Simulation summary

Mn₃Y₃S₈ (#166), neutral Y-site vacancy (V_Y), 28-atom cell; hybrid DFT (HSE06) (remark: not the ground state); density of states within about 0.4 eV of the Fermi level: 0.199 states/eV per atom; spin polarisation near the Fermi level: 99.95 %; net spin moment of the cell: 25 μB; largest spin moment on one atom: 4.318 μB
ordered In₀.₂₅Ga₀.₅Al₀.₂₅P (#38), neutral P-on-Ga antisite defect (P_Ga) (site 1 of 2), 32-atom cell; DFT (r2SCAN); mean outward shift of the defect site's first shell of neighbours: 0.022 Å; largest shift of a host atom: 0.223 Å
ordered Hg₀.₇₅Zn₀.₂₅Te (#121); SevenNet-0 (machine-learned potential) (remark: without LO-TO splitting); highest zone-center phonon frequency: 147 cm⁻¹
ordered Sn₀.₁₂₅Si₀.₈₇₅ (#25), P incorporated on the Si sublattice (P_Si) (site 4 of 7), 1 in 28; DFT (r2SCAN); lattice constant a: 3.956 Å; lattice constant b: 12.88 Å; lattice constant c: 6.780 Å; mean distance from the doped site to its 4 nearest neighbours: 2.375 Å; change in volume per atom: -0.502 %
FeCuGe4 (Fmmm); DFT (r2SCAN); density of states within about 0.4 eV of the Fermi level: 0.357 states/eV per atom
CuPt₈ (#139), Ni incorporated on the Pt sublattice (Ni_Pt) (next to 2 Cu and 10 Pt), 12.5% Ni; MS1; density of states within about 0.4 eV of the Fermi level: 1.037 states/eV per atom; spin polarisation near the Fermi level: -10.58 %; largest spin moment on one atom: 1.152 μB
wurtzite-derived beta-copper gallium oxide; HISS; calculated widest gap near the Fermi level: 2.150 eV; calculated gap between filled and empty levels: 2.150 eV [measured: band gap = 1.47 eV (powder, diffuse reflectance absorption edge)]
germanium monotelluride, (100)-oriented slab, about 12 Å thick; MS2; electron affinity: 3.81 eV
(010) ordered AlP₀.₈Sb₀.₂ surface (#8), 7.9 Å film; hybrid DFT (HSE06); mean distance to the nearest neighbour: 2.362 Å; distance between the film's outermost nuclei: 6.990 Å; shortest distance between two atoms: 2.311 Å
V₂SnPtSe₈ (#12); rVV10; volume: 23.0 Å³ per atom
(101̄0) PdCoSb₂ surface (#164), 13.7 Å film; hybrid DFT (HSE06); work function: 4.72 eV
ordered CuIn₀.₅Ga₀.₅O₂ (#44); GW (G0W0@r²SCAN); calculated widest gap near the Fermi level: 1.881 eV; calculated gap between filled and empty levels: 1.881 eV
Ca4Pd2N (I4/mmm); PET-OMat-S (machine-learned potential); shear modulus (Hill average): 21.05 GPa; Young's modulus (Hill average): 55.18 GPa; elastic constant C11: 93.12 GPa; elastic constant C12: 20.92 GPa; elastic constant C13: 31.71 GPa; elastic constant C33: 82.06 GPa
Al₅InBa₅ (#187), neutral Ba-site vacancy (V_Ba) (5-fold site), 33-atom cell, from the pure elements; DFT-PBEsol; formation energy: 2.06 eV
Nb₂Ba₄O₉ (#176), Ta incorporated on the Nb sublattice (Ta_Nb), 1 in 4; evGW@r²SCAN; calculated widest gap near the Fermi level: 5.718 eV; calculated gap between filled and empty levels: 5.718 eV
CdMg₂TeO₆ (#146), neutral Te-site vacancy (V_Te), 40-atom cell; revTPSS; net spin moment of the cell: 6 μB; largest spin moment on one atom: 0.702 μB